First-principles data

| Crystal | Space group | Case | Method | Remark | Result | observed |
|---|---|---|---|---|---|---|
| tetragonal SrCuO2 | - | - | r2SCAN+U | - | net moment 0.00 μB/atom | - |
| MgHgSi2As4 | I-4 | - | r2SCAN meta-GGA | - | elongation of the equilibrium shape 1.03; flatness of the equilibrium shape 1; share of the equilibrium shape on its main form of face 49 %; mean surface energy of the equilibrium shape 0.66 J/m²; formation energy of a 5 nm particle -0.110 eV per atom; sphericity of the equilibrium shape 0.94 | - |
| silver gold aluminum oxide (AgAuAl2O4) | P-6m2 | - | r2SCAN meta-GGA | - | bulk modulus 184 GPa | - |
| Mo5Te2Se6 | Cmce | - | r2SCAN+D4 | - | density 7.67 g/cm³; states at Fermi level 0.589 per eV per atom | - |
| Co3Ni5 intermetallic | P2/m | (012) facet | r2SCAN meta-GGA | - | adsorption energy of whole H2S in r2SCAN -0.62 eV | - |
| strontium zinc germanide (Sr3Zn4Ge4) | Immm | - | r2SCAN+rVV10 | - | energy of formation -0.54 eV/atom | - |
| alpha-MnMoO4 | C2/m | (110) surface, on: cation | r2SCAN+U | - | adsorption energy of H2O on a metal or metalloid ion -0.59 eV; adsorption energy of NH3 on a metal or metalloid ion -0.81 eV; adsorption energy of H2O on a metal or metalloid ion less that of NH3 0.22 eV | - |
| BaAuGa | P63/mmc | (0001) surface | DFT-LDA | - | work function 2.20 eV | - |
| Cs24Pr7YO24 | Cm | - | r2SCAN0 | - | volume 28.1 Å³/atom | - |
| Sr2ZnAsN | P4/mmm | - | r2SCAN+rVV10 | - | bulk modulus 66 GPa | - |
| copper mercury tin sulfide (Cu2HgSnS4) | I-42m | (110) facet | r2SCAN meta-GGA | - | surface energy 0.45 J/m2 | - |
| Zn2GeSe4 | I-4 | - | HSE06 hybrid DFT | - | net moment 0.00 μB/atom | - |
| silver chromium oxide (AgCr3O8) | C2/m | start: r²SCAN | spin-polarised G0W0@r2SCAN (with r2SCAN+U's spin-orbit coupling added) | - | band gap by G0W0 from r2SCAN with spin-orbit coupling 2.15 eV; splitting of the conduction edge between the spins by G0W0 from r2SCAN with spin-orbit coupling 0.00 eV; margin from the conduction edge up to the lowest empty d level by G0W0 from r2SCAN with spin-orbit coupling 0.00 eV | - |
| SnV3O9 | Cc | (010) surface | r2SCAN+U | - | adsorption energy of H2O on a metal or metalloid ion -1.14 eV; adsorption energy of CO on a metal or metalloid ion -0.61 eV; adsorption energy of CO on a metal or metalloid ion less that of H2O 0.52 eV | - |
| Bi2Ge2S5 | P-3m1 | - | HSE06+D3 | - | volume 22.1 Å³/atom | - |
| CrP | Pnma | - | r2SCAN meta-GGA | - | net moment 0.00 μB/atom | - |
| TaPd6Ag intermetallic | P4/mmm | - | r2SCAN meta-GGA | - | volume 15.3 Å³/atom | - |
| zircon-type YAsO4 | - | - | HSE06 hybrid DFT | - | theoretical band gap 6.19 eV | - |
| barium lanthanum oxide (BaLa2O4) | Fd-3m | - | r2SCAN meta-GGA | - | density 5.51 g/cm³; energy above competing phases 22 meV/atom; cohesive energy 6.45 eV/atom | - |
| hexagonal GaN | - | Co interstitial defect (Co_i) | r2SCAN meta-GGA | - | binding energy of one added Co atom -5.99 eV; volume that one added Co atom takes up 13.2 Å³; change of the cell's net moment with one Co atom added 1.18 μB | - |
| lanthanum molybdenum oxide (La2Mo3O12) | C2/c | - | r2SCAN meta-GGA | - | bulk modulus 59 GPa | - |
| Bi2Ge3O9 | P6_3/m | Mg-on-Ge substitution (MgGe) | the study of a defect (r2SCAN, against HSE06's band edges, with one trapped carrier's self-interaction removed) | - | defect's formation energy in mid-gap, under the growth that favours it 1.60 eV; defect's formation energy in mid-gap on its cheapest site, under the growth that favours it 1.60 eV | - |
| YbB12 | Fm-3m | - | r2SCAN+rVV10 | - | theoretical band gap 0.00 eV | band gap = 0.01 eV (face-centered cubic, single crystal, four-probe dc resistance) |
| sodium zinc selenide (Na2ZnSe2) | Ibam | - | r2SCAN meta-GGA | - | bulk modulus 30 GPa | - |
| Ca3PbS4 | Pmmm | (010) surface | band alignment in G0W0 (on r2SCAN's bands) | from the mean of two faces 0.5 eV apart | ionisation energy by G0W0 5.16 eV; electron affinity by G0W0 2.00 eV | - |
| gadolinium palladium antimonide (Gd5Pd2Sb) | I4/mcm | - | r2SCAN meta-GGA | - | volume 26.4 Å³/atom | - |
| (001) Cu2CdSiTeSe3 surface | Cm | - | HSE06, as a correction to r2SCAN+rVV10 | from the mean of two faces 0.3 eV apart | ionisation energy by HSE06 5.20 eV; electron affinity by HSE06 3.78 eV | - |
| Pd8Au2Tl intermetallic | C2/m | - | r2SCAN meta-GGA | - | net moment 0.00 μB/atom | - |
| barium titanium oxide (Ba4Ti3O10) | Fmm2 | - | HSE06 hybrid DFT | - | theoretical least direct gap 4.23 eV; density 5.99 g/cm³; energy above competing phases 12 meV/atom | - |
| gadolinium lutetium tantalum oxide (Gd3LuTa12O36) | Cm | - | r2SCAN meta-GGA | - | bulk modulus 147 GPa | - |
| gallium molybdenum oxide (GaMoO2) | P2/c | - | r2SCAN meta-GGA | - | largest atomic moment 0.42 μB; magnetisation 0.00 T; size of the spin polarisation at Fermi level 0.00 % | - |
| MnFeAl4 | P4/mmm | no spin | r2SCAN meta-GGA | - | energy of formation -0.15 eV/atom | - |